{"compound": "triclinic C10H12As2", "space_group": "No. 2", "method": "rVV10", "heat of formation [eV atom⁻¹]": -0.01}
{"compound": "Al2SbAs", "space_group": "R-3m", "method": "DFT-HSE06", "computed band gap [eV]": 0.60}
{"compound": "rutile MgF2", "space_group": "P42/mnm", "system": "+1% biaxial strain in the (110) plane", "method": "DFT-PBEsol", "static dielectric constant ε0": 5.6, "expt.": "unstrained MgF2 (P42/mnm): static permittivity = 5.5"}
{"compound": "Ge2H8NO2P", "space_group": "P21/c", "method": "DFT (LDA)", "computed Eg^dir [eV]": 3.332}
{"compound": "monoclinic Sr2Al3GaSe8", "space_group": "No. 6", "method": "MACE-MPA-0 (machine-learned potential)", "compression modulus [GPa]": 33}
{"compound": "tetragonal Ti2Cu2WRu3", "space_group": "No. 99", "method": "DFT-HSE06", "compression modulus [GPa]": 215}
{"compound": "PdOF3", "space_group": "C2/m", "method": "rVV10", "remark": "without LO-TO splitting", "highest phonon wavenumber at q = 0 (without LO–TO splitting) [cm^-1]": 1526}
{"compound": "hexagonal RhB", "method": "DFT-PBEsol", "remark": "without LO-TO splitting", "highest phonon wavenumber at q = 0 (without LO–TO splitting) [cm^-1]": 590}
{"compound": "15R-ZnS", "method": "DFT (LDA)", "V/N [Å3/atom]": 19.0, "expt.": "volume = 19.85 Å³/atom (15-layer polytype, diffraction)"}
{"compound": "monoclinic Cu2TiTe3", "space_group": "No. 11", "method": "optPBE-vdW", "V/N [Å3/atom]": 25.6, "expt.": "Cu2TiTe3 (C2/m): volume = 23.34 Å³/atom (diffraction)"}
{"compound": "rhombohedral RbErS2", "space_group": "No. 166", "system": "at 2 GPa", "method": "DFT-r2SCAN", "net spin moment [Bohr magnetons per atom]": 0.75}
{"compound": "orthorhombic UFeS3", "space_group": "No. 63", "system": "+2.4% uniaxial strain along [001]", "method": "DFT (LDA)", "N(E) within ~0.2 eV of EF [states/eV per atom]": 1.425, "spin polarization near EF [%]": 86.18, "largest local magnetic moment (spin contribution) [μB]": 1.582, "strain energy [meV atom⁻¹]": 3.521, "σ_uniaxial (tensile > 0) [GPa]": 2.913}
{"compound": "Ag3P11", "space_group": "Cm", "system": "at 3 GPa", "method": "DFT-HSE06", "unit cell dimension a [Å]": 12.86, "cell length b [Å]": 7.475, "c lattice constant [Å]": 6.530, "volumetric mass density [g/cm³]": 4.013, "average nearest-neighbor distance ⟨dNN⟩ [Å]": 2.229, "shortest Ag nearest-neighbour distance [Å]": 2.448, "expt.": "Ag3P11 (monoclinic, Cm) at ambient pressure: density = 3.88 g/cm³ (X-ray density, X-ray diffraction)"}
{"compound": "RbLiH2Br2Cl2", "space_group": "C2", "system": "+2.4% uniaxial strain along [010], other dimensions held", "method": "DFT (LDA)", "directionally averaged hole effective mass (harmonic mean) [m_0]": 1.661}
{"compound": "tetragonal MgCd2Sn3O6", "space_group": "No. 99", "method": "rev-vdW-DF2", "remark": "doubtful: the gap is so narrow that the bands may be inverted", "directionally averaged hole effective mass (harmonic mean) [m_0]": 1.202}
{"compound": "tetragonal Ti8Rh", "space_group": "No. 139", "method": "r2SCAN+D3(BJ)", "V/N [Å3/atom]": 16.1}
{"compound": "tetragonal Mn6SiGeC2", "space_group": "No. 121", "system": "+3% biaxial strain in the (001) plane", "method": "DFT-HSE06", "remark": "doubtful: it relaxed to a cell whose proportions differ from the given one's by over 8%", "V/N [Å3/atom]": 14.8}
{"compound": "monoclinic Mn2Pd3Ni", "space_group": "No. 12", "method": "MACE-MPA-0 (machine-learned potential)", "compression modulus [GPa]": 135}
{"compound": "trigonal TiSb2O6F2", "space_group": "No. 164", "method": "SevenNet-0+D3(BJ) (machine-learned potential)", "remark": "doubtful: it relaxed to a cell whose proportions differ from the given one's by over 8%", "lowest zone-centre optic mode frequency (negative when imaginary) [cm^-1]": -93.76}
{"compound": "hexagonal TiCo7", "space_group": "No. 187", "system": "+1.5% biaxial strain in the (0001) plane", "method": "DFT-PBEsol", "remark": "doubtful", "unit cell dimension a [Å]": 5.051, "c lattice constant [Å]": 3.979, "volumetric mass density [g/cm³]": 8.696, "average nearest-neighbor distance ⟨dNN⟩ [Å]": 2.451, "shortest Co nearest-neighbour distance [Å]": 2.429, "maximum first-shell bond length around cobalt [Å]": 2.622}
{"compound": "cubic NaAg3TiTe4", "space_group": "No. 215", "method": "DFT-r2SCAN", "V/N [Å3/atom]": 31.7}
{"compound": "hexagonal Mn3SnGe2", "space_group": "No. 191", "method": "SevenNet-0 (machine-learned potential)", "C44 [GPa]": 46.42, "Voigt-Reuss-Hill Poisson ratio ν_VRH": 0.321, "polycrystalline longitudinal sound velocity [km s⁻¹]": 4.851, "transverse acoustic velocity vT in polycrystalline form [km s⁻¹]": 2.490, "θD^el [K]": 326.7}
{"compound": "cubic LaAuCu4", "space_group": "No. 216", "method": "DFT-PBEsol", "lowest zone-centre optic mode frequency (negative when imaginary) [cm^-1]": 82.39}
{"compound": "tetragonal Y2ZnSb4", "space_group": "No. 115", "method": "MS0", "computed band gap [eV]": 0.00}
{"compound": "hexagonal Pd5Cu", "space_group": "No. 187", "method": "DFT-r2SCAN", "V/N [Å3/atom]": 14.5}
{"compound": "orthorhombic BaMg3O4", "space_group": "No. 65", "method": "rigid-ion Morse (force field)", "remark": "without LO-TO splitting", "highest phonon wavenumber at q = 0 (without LO–TO splitting) [cm^-1]": 681}
{"compound": "tetragonal Li6LaSc", "space_group": "No. 123", "method": "PET-OMAD-S (machine-learned potential)", "remark": "doubtful: it relaxed to a cell whose proportions differ from the given one's by over 8%", "C11 [GPa]": 32.64, "C12 [GPa]": 8.11, "C13 [GPa]": 15.86, "C33 [GPa]": 23.48, "C44 [GPa]": 6.98}
{"compound": "tetragonal NbRhAl5", "space_group": "No. 123", "method": "DFT-PBEsol", "heat of formation [eV atom⁻¹]": -0.48}
{"compound": "tetragonal Mo2Au", "space_group": "No. 139", "system": "on the lattice of Ta2Au", "method": "DFT-r2SCAN", "average nearest-neighbor distance ⟨dNN⟩ [Å]": 2.822, "average distance from the Mo site to its 12 nearest neighbors [Å]": 2.930}
{"compound": "C14H8N2Se3", "space_group": "Pca21", "method": "DSH", "computed band gap [eV]": 2.70}
{"compound": "tetragonal Zr4NiGa", "space_group": "No. 124", "system": "at 9 GPa", "method": "PET-OMat-S (machine-learned potential)", "V/N [Å3/atom]": 18.0}
{"compound": "orthorhombic Ir7Pt", "space_group": "No. 42", "system": "+3% uniaxial strain along [001]", "method": "DFT-PBEsol", "N(E) within ~0.2 eV of EF [states/eV per atom]": 1.323, "strain energy [meV atom⁻¹]": 17.75, "σ_uniaxial (tensile > 0) [GPa]": 12.60}